RPBE predicts that a (010)-oriented triclinic Sc7ZrNiCuGe6 surface [P-1, no. 2] (remark: on (010), next to Cu and Sc) has a barrier to splitting adsorbed N2 in RPBE of 0.81 eV and a transition-state energy for splitting N2 in RPBE of -0.13 eV.

hybrid DFT (HSE06) predicts that Na2HI [Cmcm] has a computed least direct gap of 4.61 eV and a computed band gap with spin-orbit coupling of 4.40 eV.

DFT (r2SCAN) gives tetragonal CuMg4Zn12Be2AlTe20 [I-4, no. 82] a volume of 28.9 Å³ per atom.

r2SCANh gives Zn16ReP7N24 [Pm] a volume of 10.6 Å³ per atom.

G₀W₀@r2SCAN gives rhombohedral ordered Ga0.5Al0.5GeSe [R3m, no. 160] (start: r²SCAN) a least direct gap by G0W0 from r2SCAN of 1.58 eV and an excess of the least direct gap over the band gap by G0W0 from r2SCAN of 0.03 eV.

DFT (r2SCAN) gives a neutral vacancy on the O sublattice (v_O) in orthorhombic VWO4 [Pbcn, no. 60] (under oxygen-rich conditions) a formation energy of 5.90 eV.

DFT (r2SCAN) predicts that monoclinic YHf15Ge16 [Cm, no. 8] has a volume of 18.4 Å³ per atom.

r2SCAN+D4 predicts that trigonal YGaI [P-3m1, no. 164] has a computed band gap of 0.00 eV.

DFT (r2SCAN) gives the (01-18) surface of In2TeSe [R3m] (remark: may be polar) a surface energy of 0.32 J/m².

DFT (r2SCAN) predicts that hexagonal Co8Ir15Zn9 [P-6m2, no. 187] has a bulk modulus of 250 GPa.

DFT (r2SCAN) predicts that tetragonal Mg4NiRh6As6 [I-4m2, no. 119] has a bulk modulus of 146 GPa.

DFT (PBEsol) predicts that the (11-21) surface of Zr3Os3SiP2 [P-62m] has a surface energy of 2.12 J/m².

r2SCAN+rVV10 gives monoclinic As2TeSe2 [C2/m, no. 12] a bulk modulus of 27 GPa.

Experiment gives CuSbS2 (phase not stated) a band gap of 1.55 eV (300 K, indirect, optical absorption). DFT (r2SCAN) gives CuSbS2 [P3m1] a computed band gap of 0.51 eV.

DFT (r2SCAN) predicts that a (112)-oriented tetragonal ZnB2O4 surface [I-4, no. 82] has a surface energy of 1.19 J/m².

Experimentally, HfO2 (P21/c) has a volume of 11.53 Å³/atom (diffraction). r2SCAN+rVV10 gives rutile HfO2 a volume of 12.5 Å³ per atom.

DFT (r2SCAN) predicts that cubic Fe3Pd [Fm-3m, no. 225] has a shear modulus of 68 GPa and a Young's modulus of 180 GPa.

hybrid DFT (HSE06) predicts that triclinic As6S5 [P1, no. 1] has a computed least direct gap of 2.29 eV.

DFT (r2SCAN) predicts that HgIn15O24 [P1] (remark: the magnetic order is undecided) has a net magnetic moment of 0.03 μB per atom.

HSE06+D3 gives tetragonal TlAuS2 [P4_2/m, no. 84] a volume of 28.1 Å³ per atom.

hybrid DFT (HSE06) gives tetragonal Li2GaRhTi2O8 [P4_32_12, no. 96] a computed band gap of 3.79 eV.

the study of a defect in HSE06 (with r2SCAN+rVV10's lattice and size correction) predicts that substitutional F on the N site (F_N) in orthorhombic CdSiN2 [Pna2_1, no. 33] has a F's donor level below the conduction-band bottom, by HSE06 of 0.39 eV and a defect's deepest level by HSE06, from the nearer band edge of 0.46 eV.

DFT (r2SCAN) gives D03 Cu3Al a shear modulus of 43 GPa.

DFT (r2SCAN) predicts that cubic Hf3As3Te [I-43m, no. 217] has a density of 9.29 g/cm³, an energy above competing phases of 11 meV/atom, a cohesive energy of 5.32 eV/atom and a states at Fermi level of 0.34 per eV per atom.